First-principles data

Calculations on Sn4Au3 in C2/m with DFT (PBEsol) yield a cell length a of 7.848 Å, a b-axis length of 4.519 Å, a unit-cell edge length c of 9.647 Å, a ρ_calc of 10.74 g/cc, an average nearest-neighbor distance of 2.796 Å and a cell angle beta (conventional cell) of 105.6 degrees.
With r2SCAN meta-GGA, we obtain for ZrAl3-type Pd3In in I4/mmm (-1% uniaxial strain along [001]) a cell length a of 4.104 Å, a unit-cell edge length c of 15.15 Å, a ρ_calc of 11.29 g/cc, an average nearest-neighbor distance of 2.788 Å, a minimum distance from In to its nearest neighbors of 2.790 Å and a distance from In to its farthest first-shell neighbor of 2.902 Å.
With r2SCAN meta-GGA, we obtain for BeZn3Se4 in P-43m a cell length a of 5.540 Å, a ρ_calc of 5.088 g/cc, an average nearest-neighbor distance of 2.336 Å and an average distance from Zn to its 4 nearest neighbors of 2.444 Å.
Calculations on Bi2OS2 in P4/nmm (ε_biax = +1% in the (001) plane) with HSE06+D3 yield a cell length a of 3.967 Å, a unit-cell edge length c of 13.86 Å, a ρ_calc of 7.588 g/cc, an average nearest-neighbor distance of 2.495 Å, a minimum distance from O to its nearest neighbors of 2.336 Å and a distance from O to its farthest first-shell neighbor of 2.336 Å. Experimentally, unstrained Bi2OS2 (tetragonal layered, CeOBiS2 type, P4/nmm) has a = 3.961, c = 13.802 Å (300 K, synchrotron powder XRD).
Calculations on InGa3N3As in Cm (+3% biaxial strain in the (010) plane) with r2SCAN meta-GGA yield a cell length a of 11.63 Å, a b-axis length of 3.399 Å, a unit-cell edge length c of 6.287 Å, a ρ_calc of 5.982 g/cc, an average nearest-neighbor distance of 2.064 Å and a minimum distance from As to its nearest neighbors of 2.365 Å.
With r2SCAN meta-GGA, we obtain for coesite (SiO2) in C2/c (+1% biaxial strain in the (010) plane) a cell length a of 7.220 Å, a b-axis length of 12.34 Å, a unit-cell edge length c of 7.205 Å, a ρ_calc of 2.859 g/cc, an average nearest-neighbor distance of 1.614 Å and a minimum distance from Si to its nearest neighbors of 1.603 Å. In the lab, SiO2 (coesite, C2/c) shows a = 7.143, c = 12.36 Å (296 K, monoclinic setting with gamma = 120 deg, X-ray diffraction, on the paper's own axes). In the lab, unstrained SiO2 (α tridymite, C2/c) shows a density of 2.27 g/cm³.
With r2SCAN meta-GGA, we obtain for Ti2PdAl8 in P4/mmm a cell length a of 4.074 Å, a unit-cell edge length c of 10.59 Å, a ρ_calc of 3.950 g/cc and an average nearest-neighbor distance of 2.655 Å.
Calculations on PtSn2S3Se3 in Cm (under 3 GPa pressure) with r2SCAN+rVV10 yield a cell length a of 19.00 Å, a b-axis length of 3.680 Å, a unit-cell edge length c of 5.522 Å, a ρ_calc of 6.588 g/cc, an average nearest-neighbor distance of 2.506 Å and a minimum distance from Pt to its nearest neighbors of 2.399 Å.